DFT results

trigonal SnHfS4 (P3m1, no. 156)
functional: r²SCAN
computed largest energy gap near the Fermi level: 1.502 eV
computed HOMO-LUMO gap: 1.502 eV

InAl3O6 (Cm), N substituting for O (site 4 of 6), 16.7% N
functional: WC
computed largest energy gap near the Fermi level: 2.803 eV
computed HOMO-LUMO gap: 0.000 eV

Al2PAs (P3m1), neutral Al vacancy (next to 1 As and 3 P), 36-atom cell
functional: PBE
computed largest energy gap near the Fermi level: 1.679 eV
computed HOMO-LUMO gap: 0.000 eV

rhombohedral ordered AlP0.5As0.25Sb0.25 (R3m, no. 160), Te substituting for Sb (Te_{Sb}), substituted fraction x = 1/4
functional: PBEsol
computed largest energy gap near the Fermi level: 0.515 eV
computed HOMO-LUMO gap: 0.000 eV

cubic antiperovskite Li3OCl
functional: AM05
computed largest energy gap near the Fermi level: 4.858 eV
computed HOMO-LUMO gap: 4.858 eV

Mg2SnSiN4 (I-4), Sb substituting for Mg (site 1 of 2), 1 in 8
functional: AM05
computed largest energy gap near the Fermi level: 0.416 eV
computed HOMO-LUMO gap: 0.000 eV

KCaCO3F (P-6m2)
functional: PBEsol
computed largest energy gap near the Fermi level: 4.288 eV
computed HOMO-LUMO gap: 4.288 eV

trigonal ScGe2SbTe5 (P3m1, no. 156), neutral Te vacancy (V_{Te}) (next to 3 Ge and 3 Sc), supercell of 36 atoms
functional: HSE06
computed largest energy gap near the Fermi level: 0.774 eV
computed HOMO-LUMO gap: 0.774 eV

trigonal ZnCaMgO3 (P3m1, no. 156)
functional: HSE06@PBE
computed largest energy gap near the Fermi level: 3.529 eV
computed HOMO-LUMO gap: 3.529 eV

orthorhombic TiBaO3
functional: PBE
computed largest energy gap near the Fermi level: 2.127 eV
computed HOMO-LUMO gap: 2.127 eV
lab value: TiBaO3 (tetragonal perovskite): band gap = 3.2 eV (approximate value)

hexagonal BN (P-6m2, no. 187), Si substituting for N (Si_{N}) (site 2 of 2), substituted fraction x = 1/18
functional: HSE06@PBE
computed largest energy gap near the Fermi level: 2.251 eV
computed HOMO-LUMO gap: 1.568 eV
M_tot per cell: 1 μB
largest on-site spin moment: 0.243 μB
lab value: undoped BN (P-6m2): optical gap = 6.04 eV (deep-UV cryogenic micro-photoluminescence of the exciton)

θ-Al2O3
functional: HSE06@PBE
computed largest energy gap near the Fermi level: 6.465 eV
computed HOMO-LUMO gap: 6.465 eV
lab value: band gap = 7.4 eV (θ)